First-principles data

* Ca8Ni15SiO24(O2)8 in No. 6: r2SCAN+U shear modulus 39 GPa, Young's modulus 103 GPa
* SrLaInSeS3 in No. 62: r2SCAN+rVV10 bulk modulus 64 GPa
* SrLaPrCo2ThO8 in No. 99: r2SCAN+U (remark: 4f moments left out) largest atomic moment 2.46 μB, magnetisation 0.00 T, lead of parallel spins over the best other order -116 meV per magnetic atom
* Sr2Ce2O5 in No. 55: DFT (r2SCAN) (remark: the magnetic order is undecided) magnetic moment 0.22 μB per atom
* Na3Ge3SbSi2O14 in No. 150: DFT (r2SCAN) magnetic moment 0.00 μB per atom
* Co3Ir in P2/c: DFT (r2SCAN) largest atomic moment 1.99 μB, magnetisation 1.47 T, size of the spin polarisation at Fermi level 44 %, lead of parallel spins over the best other order 18 meV per magnetic atom
* Cs2Mg3Te4 in Ibam: hybrid DFT (HSE06) calculated band gap 3.40 eV
* ScAl in No. 75: DFT (r2SCAN) formation energy -0.43 eV per atom
* LaCrO4 in No. 88: r2SCAN+U largest atomic moment 0.79 μB, magnetisation 0.15 T, lead of parallel spins over the best other order 1 meV per magnetic atom
* LaHfSbO6 in No. 149: DFT (r2SCAN) bulk modulus 139 GPa
* MnAlTi5TaO16 in No. 3: r2SCAN+U shear modulus 107 GPa, Young's modulus 277 GPa
* CsK2Pd4Sn2 in No. 42: PBEsol, for its lowest face surface energy 0.08 J/m², work function 1.83 eV
* Tl2MgSiO4 in Pc: DFT (r2SCAN) magnetic moment 0.00 μB per atom
* Sc7Ga(AsO4)8 in No. 121: DFT (r2SCAN) density 4.54 g/cm³, energy above competing phases 27 meV/atom, cohesive energy 5.36 eV/atom
* NaNb3N4 in No. 164: DFT (r2SCAN) volume 11.2 Å³ per atom
* Pb2Hf2ZrN3 in No. 139, spin-unpolarized: DFT (r2SCAN) volume 17.0 Å³ per atom
* Rb4MgW2O6F6 in No. 166: DFT (r2SCAN) formation energy -2.85 eV per atom
* KHf2TiN4 in No. 160: DFT (r2SCAN) density 8.24 g/cm³, energy above competing phases 117 meV/atom, cohesive energy 6.25 eV/atom, states at Fermi level 0.26 per eV per atom
* Ga5O6N in P63mc: r2SCAN+rVV10 formation energy -1.79 eV per atom
* Cd4PtO6 in No. 167: DFT (r2SCAN) formation energy -1.00 eV per atom
* Ca7Co8N8 in No. 115: DFT (r2SCAN) shear modulus 52 GPa, Young's modulus 131 GPa
* NaAu5 in P6/mmm: DFT (r2SCAN) bulk modulus 101 GPa
* Ta3AuAl2C in No. 227: DFT (r2SCAN) volume 14.8 Å³ per atom
* zinc-blende GaN in F-43m: DD-r2SCANH with spin-orbit coupling calculated band gap 3.47 eV; vs expt.: band gap 3.3 eV (cubic)
* Er8AuAl7O24 in P-1: r2SCAN0 formation energy -3.48 eV per atom
* Al4C3 in No. 167: hybrid DFT (HSE06) calculated band gap 1.21 eV; vs expt.: Al4C3 (R-3m): band gap 3.0 eV (approximate value)
* CaCu3Al2 in Cmmm: DFT (r2SCAN) bulk modulus 94 GPa
* Ba4Sb2Te in No. 122: r2SCAN+rVV10 shear modulus 19 GPa, Young's modulus 48 GPa
* InGa3Sb3As in No. 160: r2SCAN+rVV10 formation energy -0.25 eV per atom
* Sc6Hf4C8Te in No. 10: DFT (r2SCAN) density 6.90 g/cm³, energy above competing phases 18 meV/atom, cohesive energy 6.83 eV/atom, states at Fermi level 0.20 per eV per atom
* Zn3V2O8 in No. 14: hybrid DFT (HSE06) calculated least direct gap 4.78 eV; vs expt.: Zn3V2O8 (Cmce): band gap 2.96 eV (powder, UV-vis absorption edge with integrating sphere)
* Rb2BaAu4 in No. 122: DFT (r2SCAN) density 7.41 g/cm³, energy above competing phases 134 meV/atom, cohesive energy 2.86 eV/atom